| formula | symmetry | system | lab value | functional | volume [Å³ per atom] |
|---|---|---|---|---|---|
| Y₂Mn₂In | P4/mbm, tetragonal | - | - | PBE | 22.0 |
| Ti2SiGe | P2/m | -1.2% uniaxial strain along [100] | - | PBE | 15.3 |
| NiAs-type PtBi | P63/mmc | - | volume 22.13 Å³/atom (diffraction) | CHGNet 0.3.0 (machine-learned potential) | 23.6 |
| HfZr₃S₈ | R3̄m, rhombohedral | - | - | PBE | 20.4 |
| Hf₂Zr₄CO₅ | P3m1, trigonal | - | - | PBEsol | 11.8 |
| Fe₃CoB₄ | Pm, monoclinic | -2.4% axial strain in the [010] direction | - | PBEsol | 7.6 |
| Cd6S5Se | P-3m1 | - | - | MACE-MPA-0 (machine-learned potential) | 21.3 |
| GeSi5 | Cm | - | - | PBEsol | 21.9 |